DFT results

[r2SCAN] AgIrTi4 (P4/mmm, no. 123), external pressure of 2 GPa (remark: without LO-TO splitting): highest optical phonon frequency at Γ = 352 cm⁻¹
[r2SCAN] MgAl2O4 spinel (Fd-3m), -1.2% uniaxial strain along [111]: total energy per atom referenced to zero strain = 1.574 meV atom⁻¹, longitudinal stress in uniaxial tension (+) or compression (−) = -4.447 GPa
[PBEsol] AlGaP2 (R-3m, no. 166), +2% equibiaxial strain in (0001): (0001) out-of-plane strain = -0.714 %
[HSE06] GaBP2 (R3m, no. 160): theoretical Eg^dir = 2.091 eV
[DD-r²SCANH] TlGaSSe (C2/m): theoretical Eg^dir = 1.473 eV
[r²SCAN+rVV10] R-phase FeBiO3, biaxially strained by +2% in the (10-10) plane, cell otherwise fixed: largest local spin magnetic moment μ_spin = 3.889 Bohr magnetons, total energy per atom referenced to zero strain = 7.270 meV atom⁻¹, average in-plane stress (tensile positive) = 4.441 GPa; vs expt.: FeBiO3 (R3c): ordered moment 3.9 μB (for Fe, give or take 0.2, including the spin that spreads onto neighbouring oxygen, at 5 K, by inelastic neutron scattering, on a single crystal)
[PBEsol] La2S3 (R-3c) (remark: without LO-TO splitting): highest optical phonon frequency at Γ = 292 cm⁻¹
[HSE06] Cs2HOCl (P21/m, no. 11): theoretical Eg^dir = 5.310 eV
[PBEsol] SnCr2MgO6 (R3, no. 146), keeping the MnCr2SnO6 lattice: largest local spin magnetic moment μ_spin = 2.548 Bohr magnetons
[HSE06] SrCd3In6O12Te (R3m): theoretical band gap = 1.88 eV
[PBEsol] Al3CuNi2 (P-3m1, no. 164) (remark: without LO-TO splitting): highest optical phonon frequency at Γ = 338 cm⁻¹
[PBEsol] CuGeAsTe (R3m, no. 160): E_form = 0.00 eV/atom